Computed values

Calculations on chalcopyrite GaAgTe2 with PET-OMAD-S (machine-learned potential) yield a c44 of 23.33 GPa, a Poisson's ratio (Voigt–Reuss–Hill average) of 0.333, a v_L (polycrystal) of 3.398 km s⁻¹, a transverse elastic wave velocity in the polycrystal of 1.702 km s⁻¹ and a θ_D^el of 182.9 K. In the lab, it shows a longitudinal speed of sound of 2.99 km/s and a Debye temperature of 212 K (chalcopyrite).